Calculations on C1 O1 Ru2 (I4_1/amd) with r²SCAN yield a formation energy of 0.25 eV/atom.

Calculations on Ag4Al3 (Immm) with r2SCAN+D3(BJ) yield a density of states within about 0.4 eV of the Fermi level of 0.231 states/eV per atom.

With GGA-PBEsol, we obtain for Co1 Cu5 (C2/m) a density of states within about 0.4 eV of the Fermi level of 0.749 states/eV per atom, a spin polarisation near the Fermi level of -53.88 %, a highest zone-centre vibration of the computed cell of 275.6 cm⁻¹ and a largest spin moment on one atom of 1.361 μB.

Calculations on RbSnP (R3m) with DFT-LDA yield an electron effective mass of 0.12 m_e.

Calculations on Bi1 Mn2 O6 Y1 (R3) (on the lattice of Mg2YBiO6) with r²SCAN yield a largest spin moment on one atom of 3.931 μB.

With AFQMC, we obtain for Br2 H4 Mg1 O2 (C2/m) a cohesive energy of 3.494 eV/atom.

Calculations on Cd3 Mn1 O4 (Pmmm) with HSE (remark: not the ground state) yield a lowest optical phonon at the zone centre (negative if imaginary) of 92.73 cm⁻¹.

Calculations on Si1 Ti2 (I4/mcm) with rSCAN (remark: doubtful: it includes the strain energy of another functional's geometry) yield an energy relative to the P-62m structure of 5.89 meV/atom.

With HSE, we obtain for Co1 Pt3 (C2/m) a volume of 14.7 Å³/atom. In the lab, Co1 Pt3 (Pm-3m) shows a volume of 14.06 Å³/atom (diffraction).

With GGA-PBEsol, we obtain for MnSiO3 (manganese(II) metasilicate) (R-3) (remark: without LO-TO splitting) a highest zone-center phonon of 761 cm-1.

Calculations on NaLiBe2Sb2 (P-3m1) (+3.6% uniaxial strain along [11-20]) with PET-OMAD-S (machine-learned potential) (remark: without LO-TO splitting) yield a highest zone-center phonon of 459 cm-1.

With PET-MAD-S 1.6 (machine-learned potential), we obtain for Cu5 Ta1 (P-62m) a lowest optical phonon at the zone centre (negative if imaginary) of 96.88 cm⁻¹.

With BEEF-vdW, we obtain for Al1 C1 Ta1 Ti1 (P-3m1) a volume of 14.2 Å³/atom.

Calculations on Ga2 Nb1 Ta1 (Pm) with HSE yield a density of states within about 0.4 eV of the Fermi level of 0.205 states/eV per atom, a highest zone-centre vibration of the computed cell of 310.5 cm⁻¹ and an energy of mixing from NbGa and TaGa in the Cmcm structure of -3.065 meV/atom.

With GGA-PBEsol, we obtain for HfV2C (Cmmm) (on the lattice of HfTi2C) a calculated band gap of 0.00 eV.

Calculations on Al3 As3 In1 Sb1 (Pm) with optB88-vdW (remark: doubtful: it includes the strain energy of another functional's geometry) yield a formation energy of -0.38 eV/atom.